First-principles data

With r2SCAN meta-GGA, we obtain for FeSi (P6/mmm) a volume of 12.9 Å³ per atom.
With GGA-PBEsol, we obtain for TbRu2B2 (I4/mmm) a volume of 13.9 Å³ per atom.
With GGA-PBEsol, we obtain for Nb<sub>4</sub>Mo (I4/m) (+0.5% (001) biaxial strain) a volume of 17.1 Å³ per atom.
When NaNbO3 (Pbcm) is measured, the volume is 11.88 Å³/atom (diffraction). With TPSSh, we obtain for NaNbO<sub>3</sub> (P4mm) a volume of 12.5 Å³ per atom.
With GGA-PBEsol, we obtain for Sr<sub>3</sub>Sc<sub>2</sub>Cu<sub>2</sub>O<sub>5</sub>Se<sub>2</sub> (I4/mmm) a volume of 15.6 Å³ per atom.
Calculations on Ag<sub>4</sub>RhNi (I422) with HSE06 hybrid DFT yield a volume of 17.0 Å³ per atom.
Calculations on Ag2SiS3 (Cc) (-1% uniaxial strain along [010]) with r2SCAN meta-GGA yield a volume of 21.1 Å³ per atom.
Calculations on Nb2MoZn (P4/mmm) (-1.5% uniaxial strain along [110]) with r2SCAN meta-GGA yield a volume of 16.3 Å³ per atom.
Calculations on Cd<sub>2</sub>HgSe<sub>3</sub> (Cc) (-1.5% (001) biaxial strain) with GGA-PBEsol yield a volume of 27.9 Å³ per atom.
Calculations on LaLuAg<sub>2</sub>Cu<sub>2</sub>Zn<sub>6</sub> (Imm2) with r2SCAN meta-GGA yield a volume of 17.2 Å³ per atom.
Calculations on MgMn3SeTe3 (C2) with PET-OMat-S (machine-learned potential) yield a volume of 31.1 Å³ per atom.
With GGA-PBEsol, we obtain for Ta5Mo (Cmmm) a volume of 17.2 Å³ per atom.